First-principles data

Within vdW-DF-cx, kagome Fe3Sn2 is found to have a net magnetic moment of 1.21 μB per atom. Experimentally, it has a net moment of 1.18 μB/atom (roughly, at 5 K).
C15 GdRh2 was studied in vdW-DF2, where its net magnetic moment equals 2.32 μB per atom. Experimentally, it has a saturation moment per atom of 2.27 μB (cubic Laves).
Within r²SCAN, rutile CrO2 [P42/mnm] is found to have a net magnetic moment of 0.67 μB per atom. In experiments on it, the saturation moment per atom is 0.677 μB (extrapolated to 0 K).
C15 ZrFe2 [Fd-3m] was studied in BEEF-vdW, where its net magnetic moment equals 1.08 μB per atom. As measured, ZrFe2 (Fd-3m) has a saturation moment per atom of 1.153 μB (single crystal, 4.2 K, saturation magnetization).
L12 TaRh3 was studied in rev-vdW-DF2, where its net magnetic moment equals 0.00 μB per atom.
Within HSE06+D3, Ba3Gd2P4S16 [Pbcn] (remark: in its own antiferromagnetic order) is found to have a net magnetic moment of 0.00 μB per atom.
Within optB86b-vdW, Heusler Ru2MnGa (remark: in its own antiferromagnetic order) is found to have a net magnetic moment of 0.00 μB per atom.
Within LDA, YNi2B2C [I4/mmm] is found to have a net magnetic moment of 0.00 μB per atom.